Calculated properties

[r²SCAN+U] HfO6Ra2W in P4/mbm: magnetic moment per atom = 0.0 μB/atom
[DFT (r2SCAN)] Ge6HfMn6 in Immm: maximum magnetic moment on an individual atom = 2.47 μB, saturation magnetisation μ_0M_s = 0.86 T, spin polarization ratio at the Fermi energy (absolute value) = 1 %, E(lowest non-FM order) − E(FM) = 30 meV per magnetic atom
[G0W0 from r²SCAN] strontium hydride chloride in P4/nmm: smallest vertical quasi-particle gap at the G₀W₀ level with an r²SCAN reference = 6.41 eV, lowest direct bandgap relative to the fundamental bandgap (one-shot GW from r2SCAN) = 0.00 eV
[r²SCAN+rVV10] As2GeTe in R3m: formation energy = 0.0 eV per atom
[hybrid DFT (HSE06)] ordered Ga0.6Al0.4Sb0.2As0.8 in C2: calculated direct gap E_g^dir = 1.72 eV
[DFT (PBE)] F6GaTb in Fm-3m: formation energy = -3.4 eV per atom
[DFT (r2SCAN)] CaMn2O6Pr in P21/m (remark: 4f moments left out): magnetic moment per atom = 0.7 μB/atom [lab value: Pr0.5Ca0.5MnO3 (alloy, perovskite, Pnma): saturation moment per atom = 0.68 μB (single crystal, in a saturating field, 1.4 K, field-induced ferromagnetic phase above 25 T, extrapolated to zero field; ground state antiferromagnetic, pulsed-field induction magnetization)]
[r²SCAN+U] CsCuCoF6 in C2/c: ρ = 4.47 g/cc, energy above the convex hull of competing phases = -4 meV atom⁻¹
[r²SCAN+U fit to orders] BaNiF4 in Cmc21: magnon band width W_mag (fit to spin configurations) = 29 meV, paramagnetic Curie temperature θ_p by total-energy mapping of magnetic orders = -117 K, magnon velocity v_m by energy-mapping analysis = 14.9 km s⁻¹, mean-field T_N from exchange constants fitted to magnetic orderings = 113 K
[r²SCAN+U+rVV10] VSCl3 in P2/c: formation energy = -1.0 eV per atom
[hybrid DFT (HSE06)] RhI2Cl in C2/c: calculated E_gap = 2.1 eV
[DFT (r2SCAN)] Ir3Li11Sm2 in P4/mmm: formation energy = -0.2 eV per atom
[DFT (r2SCAN)] Ca5CdPt2 in I4/mcm: formation energy = -0.7 eV per atom
[DFT (r2SCAN)] CuLuSn in P63mc: shear modulus = 61.2 GPa, E = 149 GPa
[DFT (PBE)] As4Ir3Ru3Sr in P-6m2: cell volume per atom = 16 Å³ per atom
[DFT (r2SCAN)] Gd3InN in Pm-3m: ρ = 8.60 g/cc, energy above the convex hull of competing phases = -77 meV atom⁻¹, cohesive energy E_c = 4.93 eV per atom, total DOS at the Fermi energy = 0.31 per eV per atom
[DFT (PBE)] RbCr4O8 in I4/m: cell volume per atom = 11 Å³ per atom [lab value: RbCr4O8 (C2/m): volume = 11.02 Å³/atom (diffraction)]
[DFT (r2SCAN)] AgLa2O4 in Cmce: energy cost of O2 loss = 1.51 eV per molecule, relative mass loss Δm/m_0 for the first O2 release step = 3.6 %
[PBEsol+DMFT at 600 K with a fixed double counting, paramagnetic] Sn2Ti3V3 in R32, double counting: fixed, kelvin: 600: paramagnetic DMFT band gap = 0.0 eV, ratio of the DMFT effective mass to the band mass = 1.7, γ per formula unit (DMFT) = 65.1 mJ/(mol K²), largest long-lived local moment along one axis in paramagnetic DMFT = 1.0 μB, largest DMFT instantaneous local moment m_inst along the spin quantisation axis = 2.16 μB
[DFT (r2SCAN)] TlAl3Te5 in R3m: formation energy = -0.5 eV per atom
[r²SCAN+rVV10] ordered Rb0.5K1.5PtC2 in P21/m: incompressibility = 45 GPa
[DFT (r2SCAN)] KCuMnS2 in I-4m2: maximum magnetic moment on an individual atom = 3.95 μB, saturation magnetisation μ_0M_s = 0.00 T, E(lowest non-FM order) − E(FM) = -163 meV per magnetic atom
[PBEsol+U+V (U and V by linear response)] MnO3Rb2 in C2/c, element: Mn: maximum atomic moment m_max within PBEsol+U+V = 2.80 μB
[r²SCANh] AsLiMo2O9 in Pmmn: calculated E_gap = 4.1 eV